DFT results

With vdW-DF-cx, we obtain for HfNi2 in Fd-3m (on the lattice of HfZn2) a wavenumber of the lowest-lying optical phonon at the Brillouin zone centre (negative if imaginary) of 40.89 cm-1.
Calculations on Hf₂AlKO₆ in P4/mmm (cell parameters taken from KScHf₂O₆) with SCAN yield a calculated energy band gap of 0.49 eV.
Calculations on hexagonal AlYO₃ with DFT-PBEsol yield a volumetric mass density of 4.664 g/cm^3, a nearest-neighbor distance averaged over all atoms of 1.930 Å, a length of lattice vector a of 3.447 Å, a cell length c of 11.34 Å and a min. NN distance for Al of 1.806 Å. Experimentally, it has a = 3.68, c = 10.52 Å (diffraction). Experimentally, AlYO3 (perovskite, Pnma) has a density of 5.35 g/cm³ (from unit-cell volume).
With DFT (LDA), we obtain for ZnGeN₂ in R3m (+0.8% (0001) biaxial strain) a wavenumber of the lowest-lying optical phonon at the Brillouin zone centre (negative if imaginary) of 123.2 cm-1.